Calculated properties

As measured, unstrained MgTe (wurtzite, P63mc) has a density of 3.85 g/cm³. MgTe (space group R-3m) (+0.5% biaxial strain in the (0001) plane) was studied in r2SCAN+D3(BJ), where its a-axis length equals 4.641 Å, its lattice parameter c equals 21.26 Å, its calculated density equals 3.818 g/cc, its average distance from each atom to its closest neighbor equals 2.788 Å, its smallest first-neighbour distance of magnesium equals 2.788 Å and its maximum distance from Mg to its first-shell neighbors equals 2.880 Å.
MgRhCu2 (space group P4/mmm) was studied in r2SCAN, where its a-axis length equals 3.698 Å, its lattice parameter c equals 3.868 Å, its calculated density equals 7.982 g/cc and its average distance from each atom to its closest neighbor equals 2.615 Å.
Experimentally, YGe (Cmcm) has a = 4.262, b = 10.694, c = 3.941 Å (powder, diffraction, on the paper's own axes). CrB-type YGe (space group Cmcm) (-2.4% uniaxial strain along [100]) was studied in r2SCAN, where its a-axis length equals 4.177 Å, its cell length b equals 10.77 Å, its lattice parameter c equals 4.007 Å, its calculated density equals 5.952 g/cc, its average distance from each atom to its closest neighbor equals 2.833 Å and its smallest first-neighbour distance of germanium equals 2.715 Å.
Ga2AlBP4 (space group R3m) ((11-20) plane strained biaxially by -0.75%) was studied in r2SCAN, where its a-axis length equals 3.693 Å, its lattice parameter c equals 36.37 Å, its calculated density equals 3.472 g/cc, its average distance from each atom to its closest neighbor equals 2.201 Å, its smallest first-neighbour distance of gallium equals 2.297 Å and its maximum distance from Ga to its first-shell neighbors equals 2.336 Å.
Within r2SCAN, LaScPt2Zn (space group I-4m2) ((001) plane strained biaxially by +1.5%) is found to have an a-axis length of 4.154 Å, a lattice parameter c of 12.24 Å, a calculated density of 10.05 g/cc, an average distance from each atom to its closest neighbor of 2.793 Å, a smallest first-neighbour distance of zinc of 2.682 Å and a maximum distance from Zn to its first-shell neighbors of 2.937 Å.
Ta2WMo (space group P4/mmm) was studied in r2SCAN, where its a-axis length equals 3.219 Å, its lattice parameter c equals 6.447 Å, its calculated density equals 15.95 g/cc and its average distance from each atom to its closest neighbor equals 2.787 Å.
Si4C3Ge (space group Pmm2) ((001) plane strained biaxially by -1%) was studied in r2SCAN, where its a-axis length equals 3.091 Å, its cell length b equals 6.682 Å, its lattice parameter c equals 4.707 Å, its calculated density equals 3.775 g/cc, its average distance from each atom to its closest neighbor equals 1.951 Å and its smallest first-neighbour distance of germanium equals 2.289 Å.
HfTiNbN3 (space group I4mm) (pressurized to 3 GPa) was studied in r2SCAN, where its a-axis length equals 3.099 Å, its lattice parameter c equals 13.31 Å, its calculated density equals 9.386 g/cc, its average distance from each atom to its closest neighbor equals 2.134 Å, its smallest first-neighbour distance of titanium equals 2.121 Å and its maximum distance from Ti to its first-shell neighbors equals 2.337 Å.
When unstrained BeS (cubic, F-43m) is measured, the density is 2.36 g/cm³ (298 K). Within r2SCAN, wurtzite BeS ((0001) plane strained biaxially by +2%) is found to have an a-axis length of 3.506 Å, a lattice parameter c of 5.630 Å, a calculated density of 2.276 g/cc, an average distance from each atom to its closest neighbor of 2.119 Å, a smallest first-neighbour distance of beryllium of 2.119 Å and a maximum distance from Be to its first-shell neighbors of 2.140 Å.
Within r2SCAN, Pd3CuZn2 (space group P4/mmm) is found to have an a-axis length of 3.037 Å, a lattice parameter c of 8.874 Å, a calculated density of 10.42 g/cc, an average distance from each atom to its closest neighbor of 2.598 Å and a mean interatomic distance between copper and its 14 nearest neighbouring atoms of 2.770 Å.
ZrSnO4 (space group I-4m2) was studied in r2SCAN, where its a-axis length equals 3.973 Å, its lattice parameter c equals 10.73 Å, its calculated density equals 5.369 g/cc and its average distance from each atom to its closest neighbor equals 2.060 Å.
Zr3TiSi4 (space group Pm) was studied in r2SCAN, where its a-axis length equals 5.246 Å, its cell length b equals 3.755 Å, its lattice parameter c equals 6.898 Å, its calculated density equals 5.302 g/cc, its average distance from each atom to its closest neighbor equals 2.571 Å and its cell angle beta (conventional cell) equals 90.58 °.
MgCdZn2Se4 (space group Pmm2) was studied in r2SCAN, where its a-axis length equals 4.121 Å, its cell length b equals 4.125 Å, its lattice parameter c equals 11.79 Å, its calculated density equals 4.835 g/cc and its average distance from each atom to its closest neighbor equals 2.513 Å.
CuTi2P3 (space group P-4m2) was studied in r2SCAN, where its a-axis length equals 3.392 Å, its lattice parameter c equals 7.545 Å, its calculated density equals 4.824 g/cc, its average distance from each atom to its closest neighbor equals 2.466 Å and its mean interatomic distance between phosphorus and its 5 nearest neighbouring atoms equals 2.502 Å.
In experiments on BeO (P42/mnm), a = 4.75, c = 2.74 Å (β, high-temperature phase, prepared at 2100 C, X-ray diffraction) and the density is 2.69 g/cm³ (beta, tetragonal). BeO (space group P42/mnm) was studied in r2SCAN, where its a-axis length equals 4.604 Å, its lattice parameter c equals 2.683 Å, its calculated density equals 2.921 g/cc, its average distance from each atom to its closest neighbor equals 1.614 Å, its smallest first-neighbour distance of beryllium equals 1.614 Å and its maximum distance from Be to its first-shell neighbors equals 1.669 Å.
AlPS2TeSe (space group P1) was studied in r2SCAN, where its a-axis length equals 5.842 Å, its cell length b equals 5.994 Å, its lattice parameter c equals 6.039 Å, its calculated density equals 3.368 g/cc and its average distance from each atom to its closest neighbor equals 2.194 Å.
Tl2SrPbBr6 (space group R3) was studied in r2SCAN, where its a-axis length equals 8.141 Å, its lattice parameter c equals 20.39 Å, its calculated density equals 5.036 g/cc and its average distance from each atom to its closest neighbor equals 3.093 Å.
SnSi2 (space group Imma) (pressurized to 2 GPa) was studied in r2SCAN, where its a-axis length equals 4.016 Å, its cell length b equals 12.24 Å, its lattice parameter c equals 5.777 Å, its calculated density equals 4.090 g/cc, its average distance from each atom to its closest neighbor equals 2.416 Å and its smallest first-neighbour distance of tin equals 2.574 Å.
Ag2HgGeSSe3 (space group Cm) ((001) plane strained biaxially by +1%) was studied in r2SCAN, where its a-axis length equals 8.324 Å, its cell length b equals 8.383 Å, its lattice parameter c equals 7.191 Å, its calculated density equals 6.118 g/cc, its average distance from each atom to its closest neighbor equals 2.414 Å and its smallest first-neighbour distance of silver equals 2.494 Å.
AsSeCl (space group C2/m) was studied in rVV10, where its a-axis length equals 12.50 Å, its cell length b equals 3.787 Å, its lattice parameter c equals 6.574 Å, its calculated density equals 4.137 g/cc, its average distance from each atom to its closest neighbor equals 2.661 Å and its cell angle beta (conventional cell) equals 102.4 °.
Sc3O (space group P63/mcm) was studied in r2SCAN, where its a-axis length equals 5.641 Å, its lattice parameter c equals 5.319 Å, its calculated density equals 3.418 g/cc and its average distance from each atom to its closest neighbor equals 2.224 Å.
Sc3Co6CdIn2 (space group C2/m) was studied in r2SCAN, where its a-axis length equals 8.813 Å, its cell length b equals 6.012 Å, its lattice parameter c equals 6.818 Å, its calculated density equals 7.898 g/cc, its average distance from each atom to its closest neighbor equals 2.657 Å and its cell angle beta (conventional cell) equals 104.8 °.
Ta2Nb2CN (space group P3m1) ((0001) plane strained biaxially by -2%) was studied in r2SCAN, where its a-axis length equals 3.054 Å, its lattice parameter c equals 9.947 Å, its calculated density equals 11.86 g/cc, its average distance from each atom to its closest neighbor equals 2.167 Å, its smallest first-neighbour distance of tantalum equals 2.153 Å and its maximum distance from Ta to its first-shell neighbors equals 2.168 Å.
Cs6OPo2 (space group P-3m1) was studied in r2SCAN, where its a-axis length equals 8.323 Å, its lattice parameter c equals 6.741 Å, its calculated density equals 5.056 g/cc and its average distance from each atom to its closest neighbor equals 3.128 Å.